With PBE, we obtain for a (10-10) slab of Ga5AlN6 (space group P31m) (9.6 Å thick film) an E_vac − E_VBM of 5.89 eV. Calculations on a (110) slab of K2RbCl3 (space group I4/mmm) (6.3 Å thick film) with HSE06@PBE yield an E_vac − E_VBM of 7.14 eV. Calculations on a (110) slab of InGa2P3 (space group Cmc21) (7.7 Å thick film) with LDA yield an E_vac − E_VBM of 5.68 eV. With AM05, we obtain for a (010) slab of Ba2BiTaO6 (space group C2/m) (9.0 Å thick film) an E_vac − E_VBM of 4.08 eV. With r²SCAN, we obtain for a 2D sheet of ordered Hf0.5Zr0.5Se3 (remark: doubtful) an E_vac − E_VBM of 5.59 eV. With HSE06@PBE, we obtain for the (110) surface of C (space group Fd-3m) (15.1 Å film, hydrogen-capped) an E_vac − E_VBM of 3.55 eV. With PBE, we obtain for a (010) slab of InGa5As6 (space group Cm) (6.2 Å thick film) an E_vac − E_VBM of 5.06 eV. Calculations on a (110) slab of FeSbO4 (≈7-Å-thick layer, indices in the ordered crystal's lattice basis) with PBE yield an E_vac − E_VBM of 6.15 eV. With HSE06@PBE, we obtain for a (010) slab of ordered Ge0.25Si0.75 (space group Imm2) (slab thickness 12.8 Å, H-passivated) an E_vac − E_VBM of 4.74 eV. Calculations on a 2D sheet of BiInSe3 (space group C2/m) (1-layer) with r2SCAN+D3(BJ) yield an E_vac − E_VBM of 5.96 eV. Calculations on a (11-20) slab of ferroelectric LiNbO3 (space group R3c) (5.1 Å thick film) with PBE yield an E_vac − E_VBM of 6.39 eV. Calculations on a (110) slab of InAs (approximately 9 Å thick, with N on the outermost As sites) with PBE0@PBE yield an E_vac − E_VBM of 5.58 eV. With PW91, we obtain for the (100) surface of GeSiO4 (space group Cmmm) (6.1 Å film) an E_vac − E_VBM of 8.25 eV. Calculations on a 2D sheet of SnBiSbTe4 (space group P21/m) (2-layer stack) with HSE06@PBE yield an E_vac − E_VBM of 4.86 eV. Calculations on a (11-20) slab of ordered CdS0.2Se0.4Te0.4 (space group R3m) (6.7 Å thick film) with PBEsol yield an E_vac − E_VBM of 5.58 eV. Calculations on a (001) slab of rutile HfO2 (6.4 Å thick film) with HSE06 yield an E_vac − E_VBM of 7.61 eV. Calculations on the (110) surface of zinc-blende GaP (space group F-43m) (7.7 Å film) with LDA yield an E_vac − E_VBM of 5.55 eV. Experimentally, it has an ionisation energy of 5.95 eV ((110) face). With PBE, we obtain for a (010) slab of ordered Cd0.25Hg0.5Zn0.25S (space group Cm) (8.2 Å thick film) an E_vac − E_VBM of 5.84 eV. With r2SCAN+D3(BJ), we obtain for a 2D sheet of ordered AlTe0.25Se0.375S0.375 (space group Cm) (1-layer) (remark: doubtful) an E_vac − E_VBM of 5.46 eV. Calculations on a (10-10) slab of wurtzite AlAs (14.0 Å thick film) with HSE03 yield an E_vac − E_VBM of 5.66 eV. As measured, AlAs (F-43m) has an ionisation energy of 6 eV. With WC, we obtain for the (001) surface of HfZrO4 (space group P21) (15.6 Å film) an E_vac − E_VBM of 4.25 eV. With PBE+D3(BJ), we obtain for a 2D sheet of PtS2 (space group P-3m1) (5-layer stack) an E_vac − E_VBM of 5.23 eV. With PBE, we obtain for a (110) slab of beta-Y2Si2O7 (space group C2/m) (16.1 Å thick film) an E_vac − E_VBM of 6.36 eV. Calculations on the (110) surface of fluorite CdF2 (space group Fm-3m) (21.0 Å film) with LDA yield an E_vac − E_VBM of 7.77 eV. In experiments on CdF2 (Fm-3m), the ionisation energy is 11.7 eV (photoemission threshold, Ar-sputtered and annealed surface, UPS).